[r²SCAN] K3Au5Si2 in P-3m1, #164: atomic volume = 25.8 Å³ per atom
[r²SCAN] CuO in P6_222, #180: theoretical density = 6.77 g/cm³, energy relative to competing phases = 85 meV/atom, cohesive energy of the solid = 4.04 eV atom⁻¹ [experiment: CuO (C2/c): cohesive energy = 3.86 eV per atom (standard enthalpy of atomisation at 298 K); CuO (tenorite, C2/c): density = 6.4 g/cm³]
[HSE06+D3] Li2NbSe2Br in P-6m2, #187: E_form = -1.43 eV atom⁻¹
[r²SCAN] LiNi2Si2 in Pbcm, #57: atomic volume = 12.0 Å³ per atom
[r²SCAN+rVV10] CoSeCl in C2/m: atomic volume = 18.8 Å³ per atom
[r²SCAN+rVV10] CuInS2 in Pna2_1, #33: atomic volume = 20.9 Å³ per atom [experiment: CuInS2 (I-42d): volume = 21.20 Å³/atom (diffraction)]
[r²SCAN+U] K2Fe6O9 in P-1, #2: E_form = -1.64 eV atom⁻¹
[r²SCAN] HfGaAl in Imma, #74: theoretical density = 9.11 g/cm³, cohesive energy of the solid = 4.75 eV atom⁻¹, electronic DOS g(EF) = 0.21 per eV per atom
[HSE] Tl2SbAsO6 in P-31c: computed band gap = 3.15 eV
[GGA-PBE] Li2Pb2O5 in P2_1/m, #11: E_form = -1.19 eV atom⁻¹
[r²SCAN] SrMgTiO4 in P4/nmm, #129: net magnetic moment μ = 0.00 μ_B/atom
[HSE] γ-Be2(BO3)F: computed band gap = 8.22 eV
[r²SCAN+rVV10] GeN in P-3m1, #164: theoretical density = 5.31 g/cm³, energy relative to competing phases = 235 meV/atom, cohesive energy of the solid = 4.39 eV atom⁻¹
[r²SCAN+U] RbLi2NiF6 in P-1: computed smallest valence-to-conduction band separation at the same k-point = 1.26 eV
[r²SCAN] 2H-LiTaSe2: G-modulus = 52.8 GPa, Young modulus = 128 GPa
[r²SCAN+rVV10] KPd3Se3 in Imma: net magnetic moment μ = 0.00 μ_B/atom
[r²SCAN+rVV10] Rb2NaAu3Bi2 in R-3m, #166: net magnetic moment μ = 0.00 μ_B/atom
[r²SCAN] HfTiH6 in Pmna, #53: E_form = -0.27 eV atom⁻¹
[r²SCAN+rVV10] Eu8Cl15F in P21/m: theoretical density = 5.15 g/cm³, energy relative to competing phases = 13 meV/atom, cohesive energy of the solid = 4.57 eV atom⁻¹
[r²SCAN] Ti2NiOs in Fm-3m, (111) surface, another cut: surface energy σ = 2.33 J m⁻²
[r²SCANh] Ba2Fe2O5 in C2: net magnetic moment μ = 0.00 μ_B/atom
[r²SCAN+rVV10] NpPd2Te in Fm-3m: theoretical density = 11.73 g/cm³, energy relative to competing phases = 220 meV/atom, cohesive energy of the solid = 4.69 eV atom⁻¹, electronic DOS g(EF) = 0.44 per eV per atom
[HSE] AgInSn2S6 in P-31m, #162: net magnetic moment μ = 0.00 μ_B/atom
[r²SCAN+rVV10] Rb5I4Br in Amm2: E_form = -1.72 eV atom⁻¹
[r²SCAN] Ca2LaP2 in I4mm, #107: theoretical density = 3.02 g/cm³, energy relative to competing phases = 130 meV/atom, cohesive energy of the solid = 4.25 eV atom⁻¹, electronic DOS g(EF) = 0.15 per eV per atom
[r²SCAN] Sr2YN2Cl in R-3m: theoretical density = 4.66 g/cm³, energy relative to competing phases = 86 meV/atom, cohesive energy of the solid = 4.78 eV atom⁻¹
[GGA-PBE] LiSc4Mg5 in P4/mmm, #123: E_form = -0.04 eV atom⁻¹
[GGA-PBEsol] Li2CoS2 in I2_12_12_1, #24: E_form = -0.81 eV atom⁻¹
[HSE] InSnTe in R-3m: computed band gap = 0.33 eV
[r²SCAN] Li5InS4 in I222, #23: atomic volume = 19.6 Å³ per atom
[r²SCAN] Cs2PtCl5 in P4/mmm, #123: net magnetic moment μ = 0.00 μ_B/atom
[r²SCAN+rVV10] K2SrY2Se5 in P2/m, #10: atomic volume = 29.1 Å³ per atom